r²SCAN gives MgSiAs2 [P21] a calculated smallest valence-to-conduction band separation at the same k-point of 1.48 eV. When MgSiAs2 (I-42d) is measured, the band gap is 1.83 eV.

r²SCAN predicts that monoclinic Nb2Na5KO8 [Pm] has a calculated smallest valence-to-conduction band separation at the same k-point of 4.67 eV.

r2SCAN+U gives trigonal Cr3GeO6 [P312] a calculated smallest valence-to-conduction band separation at the same k-point of 2.76 eV.

HSEsol predicts that triclinic Sn2InCsTe6 [P1] has a calculated smallest valence-to-conduction band separation at the same k-point of 1.83 eV, a D_calc of 5.35 g/cc and an energy above the convex hull of competing phases of 1 meV/atom.

HSE gives triclinic LaAuO6Se [P-1] a calculated smallest valence-to-conduction band separation at the same k-point of 3.56 eV.

HSE predicts that rhombohedral MgCeF6 [R-3] has a calculated smallest valence-to-conduction band separation at the same k-point of 5.25 eV.

r2SCAN+U gives tetragonal CoSrO2 [I-42d] a calculated smallest valence-to-conduction band separation at the same k-point of 2.95 eV.

r2SCANh predicts that CoCrO(PO4) [C2/c] has a calculated smallest valence-to-conduction band separation at the same k-point of 3.40 eV and a D_calc of 4.31 g/cc.

HSE predicts that HgHf(PO4)2 [C2/m] has a calculated smallest valence-to-conduction band separation at the same k-point of 5.17 eV, a D_calc of 5.03 g/cc and an energy above the convex hull of competing phases of -21 meV/atom.

HSE predicts that MgMn5Te8 [P-3m1] has a calculated smallest valence-to-conduction band separation at the same k-point of 0.49 eV.

HSE predicts that Ra2ZnWO6 [R-3m] has a calculated smallest valence-to-conduction band separation at the same k-point of 4.51 eV.

HSE gives Aurivillius-phase Ta2Bi2BaO9 [I4/mmm] a calculated smallest valence-to-conduction band separation at the same k-point of 3.77 eV, a D_calc of 9.20 g/cc and an energy above the convex hull of competing phases of 36 meV/atom.